formula & space group & case & method & remark & volume [Å³ per atom] & experiment \\
\hline
CsRbHgGeSe4 & I222 & - & PET-OMAD-S (machine-learned potential) & - & 30.2 & - \\
δ-tungsten mononitride & P-6m2, no. 187 & - & PET-OMAD-S (machine-learned potential) & - & 10.1 & volume 10.23 Å³/atom (diffraction) \\
BeGeTe4Zn & I-4, no. 82 & - & PET-MAD-S 1.6 (machine-learned potential) & - & 28.7 & - \\
BaMgO8Si2Zn2 & P-3, no. 147 & - & DFT-HSE06 & - & 11.7 & - \\
La-Sr-Mg-In compound LaSrMgIn & F-43m, no. 216 & - & PET-OMat-S (machine-learned potential) & - & 32.6 & - \\
SrZnGa & Imm2 & - & HSE03+SOC & - & 24.2 & - \\
Cd3STe3Zn & R3m, no. 160 & -3% biaxial strain in the (11-20) plane & PET-OMat-S+D3(BJ) (machine-learned potential) & - & 29.6 & - \\
Al3AsGaN3 & Pm, no. 6 & - & DFT (LDA) & - & 12.8 & - \\
nickel(II) sulfide & Fm-3m, no. 225 & - & BLYP & - & 14.2 & NiS (R3m): volume 14.02 Å³/atom (diffraction) \\
Y-V-Ga compound YV2Ga2 & I4/mmm, no. 139 & at 10 GPa & HISS & - & 16.1 & - \\
Sr-Cu-Sn compound Sr2CuSn3 & Cm, no. 8 & - & BEEF-vdW & - & 28.9 & - \\
gallium aluminum arsenide GaAl2As3 & I-4m2, no. 119 & +1.2% biaxial strain in the (110) plane & DFT (LDA) & - & 22.6 & - \\
As4In5Sb & Imm2, no. 44 & - & vdW-DF3-opt2 & - & 30.1 & - \\
TaRuAs & F-43m & -1.5% biaxial strain in the (111) plane & DFT-PBEsol & - & 16.9 & - \\
B4CCl6O & R3m, no. 160 & - & rVV10 & - & 20.8 & volume 22.69 Å³/atom (292 K, diffraction) \\
Li-Pd-Zn compound Li2Pd3Zn & P4/mmm, no. 123 & - & DFT-PBEsol & - & 13.0 & - \\
Sr-Mg-In compound SrMgIn2 & Fm-3m, no. 225 & - & DFT-PBEsol & - & 26.7 & - \\
calcium zinc germanide CaZnGe & P63/mmc, no. 194 & - & PET-MAD-S 1.6 (machine-learned potential) & - & 21.6 & - \\
B3 titanium nitride & - & - & DFT (LDA) & - & 11.5 & TiN (Fm-3m): volume 9.49 Å³/atom (diffraction) \\
InGa3P3As & Amm2 & - & DFT-r2SCAN & - & 22.2 & - \\
IrPdO2 & R-3m & - & DFT-r2SCAN & doubtful: two programs disagree under PBEsol & 12.6 & - \\
CuHg2AlS4 & I-4 & - & AM05 & - & 21.5 & - \\
barium iron bismuth oxide Ba3FeBi2O9 & P-3m1, no. 164 & - & DFT-PBEsol & - & 14.7 & - \\
cesium rubidium cadmium antimonide CsRbCd2Sb2 & P4mm, no. 99 & - & DFT-r2SCAN & - & 36.1 & - \\
Rh-Cu-Ga compound Rh2CuGa & Fm-3m, no. 225 & - & mBEEF & - & 12.9 & - \\
hcp zinc & - & started as Cmcm & DFT-r2SCAN & - & 14.4 & volume 15.21 Å³/atom (diffraction) \\
TiMo5Sb2 & P-4m2 & - & DFT-PBEsol & - & 16.2 & - \\
As4Hg2SiSn & I-42m, no. 121 & - & TM & - & 25.9 & - \\
AgIn3Sb2Te2 & P-4m2, no. 115 & +1% biaxial strain in the (001) plane & GAM & - & 38.5 & - \\
Rh-Cu-Ni compound Rh2CuNi3 & Cmmm, no. 65 & - & DFT-PBEsol & - & 11.7 & - \\
Ga2S4Se & C2/m, no. 12 & - & MACE-MPA-0+D3(BJ) (machine-learned potential) & - & 22.4 & - \\
C3FN & P21/m, no. 11 & - & r2SCAN+rVV10+SOC & - & 14.6 & - \\